indium(I) bromide (InBr) (No. 63), (010) face, film thickness 6.0 Å
functional: hybrid DFT (HSE06)
ionization potential (IP): 5.29 eV

gallium germanium telluride (GaGeTe), sheet
functional: MS2
ionization potential (IP): 5.22 eV

1T-HfS2 (P-3m1), sheet, 5 layers
functional: PBE+D3(BJ)
ionization potential (IP): 6.24 eV

GeBi2Te4 (R3m), sheet, 1 layer
functional: DFT (PBE)
remark: doubtful
ionization potential (IP): 5.28 eV

t-zirconium dioxide (100), film thickness 10.8 Å
functional: LAK
ionization potential (IP): 6.13 eV

A-type Y2O3 (P-3m1), (11-20) surface, 7.3 Å film
functional: HSE06@PBE
ionization potential (IP): 5.56 eV

hafnium germanate (HfGeO4) (No. 88), (001) face, film thickness 5.2 Å
functional: DFT (LDA)
ionization potential (IP): 7.61 eV

Cd2SSe (P3m1), (11-20) surface, 6.3 Å film
functional: PBE+D3(BJ)
ionization potential (IP): 5.95 eV

Sc2AlN3 (001) (No. 12), film thickness 5.9 Å
functional: DFT (PBE)
ionization potential (IP): 3.40 eV

GeSb2Se4 (No. 160), sheet, 1-layer slab
functional: DFT (LDA)
remark: doubtful
ionization potential (IP): 4.90 eV

CuPt-ordered In2PAs (11-20), film thickness 8.5 Å
functional: DFT (PBEsol)
ionization potential (IP): 5.07 eV

karrooite (MgTi2O5) (Cmcm), (001) surface, 15.2 Å film
functional: DFT (PBE)
ionization potential (IP): 6.11 eV

yttrium oxyiodide (YOI), sheet
functional: DFT (PBEsol)
ionization potential (IP): 6.25 eV

AlAs, (110) film, about 8 Å thick
functional: DFT (PBEsol)
ionization potential (IP): 5.40 eV

LiAlS2 (P3m1), (11-20) surface, 7.5 Å film
functional: HSE06@PBE
ionization potential (IP): 6.89 eV

Sn3Ge2S7Se3, sheet
functional: DFT (PBEsol)
remark: doubtful
ionization potential (IP): 6.02 eV

Ba2PtH6 (110) (No. 64), film thickness 8.2 Å
functional: DFT (r2SCAN)
ionization potential (IP): 3.83 eV

trigonal Te (P3221), (0001) surface, 11.9 Å film
functional: hybrid DFT (HSE06)
ionization potential (IP): 5.42 eV
observed: Te (P3121): ionisation energy 4.9 eV (photoemission threshold)

TiGe2O6 (001) (No. 5), film thickness 11.6 Å
functional: PBEsol+U
ionization potential (IP): 8.28 eV

3C-aluminum nitride (110), film thickness 9.3 Å
functional: PBE+D3
ionization potential (IP): 5.72 eV
observed: AlN (P63mc): ionisation energy 9.5 eV (air-exposed epitaxial film, unchanged after sputter and anneal, synchrotron ARUPS)

In4TeSeS2 (No. 8), sheet, 2-layer
functional: rev-vdW-DF2
remark: doubtful
ionization potential (IP): 5.60 eV

ZrPI, sheet
functional: r2SCAN+rVV10
remark: doubtful
ionization potential (IP): 6.75 eV

Sb2Se3 (Pnma), sheet, 1 layer
functional: r2SCAN+D4
ionization potential (IP): 5.34 eV
observed: Sb2Se3 (orthorhombic, Pbnm setting, Pnma): ionisation energy 5.13 eV ((100) face, XPS valence band edge and secondary electron cut-off)

WMoTe4 (No. 8), sheet, 1-layer slab
functional: r2SCAN+rVV10
ionization potential (IP): 4.98 eV